SrCdF₄ (strontium cadmium fluoride) (P4/nmm); PBE0; calculated min. direct gap: 6.854 eV
rocksalt NaBr; GW (G₀W₀@PBE); calculated min. direct gap: 6.755 eV [experiment: band gap = 7.5 eV (NaCl structure)]
wurtzite AlAs (P6₃mc), -1.5% equibiaxial strain in (0001); GW (G₀W₀@PBE); calculated min. direct gap: 2.826 eV [experiment: unstrained AlAs (F-43m): smallest direct gap = 3.0 eV (298 K)]
Zn₂NCl (R3m), +1% equibiaxial strain in (0001); PBE+D3 (remark: doubtful: the gap is so narrow that the bands may be crossed or inverted); calculated min. direct gap: 0.055 eV [experiment: unstrained Zn2NCl (Pna21): band gap = 3.21 eV]
ordered W₀.₅Mo₀.₅S₁.₅Se₀.₅ (P3m1), (0001) biaxial strain, ε∥ = +1%, ε⊥ = 0; PBEsol; calculated min. direct gap: 1.472 eV
theta-Al2O3 (C2/m), +0.8% biaxial strain in the (001) plane; HSE06@PBE; calculated min. direct gap: 6.617 eV [experiment: unstrained Al2O3 (α, R-3c): band gap = 8.7 eV (single crystal)]
SnSi3C4 (P3m1), +2.25% biaxial strain in the (0001) plane, other dimensions held; GLLB-SC; calculated min. direct gap: 3.478 eV
WTiMoS₆ (tungsten titanium molybdenum sulfide), 2D form, +1% in-plane uniaxial strain perpendicular to the shortest lattice vector; PW91; calculated min. direct gap: 0.281 eV
ordered Mo₀.₅W₀.₅S₂ (P6̄m2), +0.8% equibiaxial strain in (0001); optB88-vdW; calculated min. direct gap: 1.441 eV [experiment: unstrained Mo0.5W0.5S2 (alloy, 2H, P63/mmc): smallest direct gap = 1.94 eV (80 K, reflectance spectroscopy)]
BN, 2D form, uniaxial strain of +2.4% parallel to the shortest primitive vector, no Poisson relaxation; PBEsol; calculated min. direct gap: 4.532 eV
AuCuGa₂O₄ (gold copper gallium oxide) (P6̄m2); HSEsol; calculated min. direct gap: 2.837 eV
YGaN₂ (yttrium gallium nitride) (P3m1), 3 GPa; GW (G₀W₀@PBEsol); calculated min. direct gap: 1.825 eV
orthorhombic SiS2 (Ibam); LDA; calculated min. direct gap: 2.803 eV
zincblende PbSe; PBE0; calculated min. direct gap: 2.364 eV [experiment: PbSe (rocksalt, Fm-3m): smallest direct gap = 0.29 eV (300 K, direct)]
ordered In₀.₇₅Ga₀.₂₅Se₀.₇₅S₀.₂₅, 2D form, biaxial in-plane strain ε = -2.4%; HSE06@PBE; calculated min. direct gap: 2.789 eV
ordered W₀.₇₅Mo₀.₂₅Se₂ (Pmm2), uniaxially strained by +3.6% along [010], zero transverse strain; PBE+D3(BJ); calculated min. direct gap: 1.113 eV
layered perovskite TiSr₂O₄, 5 GPa; HSE06; calculated min. direct gap: 3.644 eV
antifluorite K₂Se (Fm3̄m); PW91; calculated min. direct gap: 2.557 eV
ordered Ba₀.₅Sr₀.₅TiO₃ (P4mm); r2SCAN0; calculated min. direct gap: 4.711 eV [experiment: Ba0.5Sr0.5TiO3 (alloy, Pm-3m): smallest direct gap = 3.96 eV (film, optical transmittance)]
cubic Li₂S, (110) biaxial strain, ε∥ = +3.6%, ε⊥ = 0; GW (G₀W₀@LDA); calculated min. direct gap: 5.536 eV
ordered Ca₀.₅Sr₀.₅O₂ (I422), +1.5% [001] uniaxial strain; PBEsol; calculated min. direct gap: 2.912 eV
ordered Mo₀.₅W₀.₅SeTe (P6̄m2); LDA; calculated min. direct gap: 0.472 eV
BiScO₂Te (I4mm); LDA; calculated min. direct gap: 1.597 eV
TiSiC₂ (P6₃mc), +1.6% equibiaxial strain in (112̄0); HSE06; calculated min. direct gap: 2.009 eV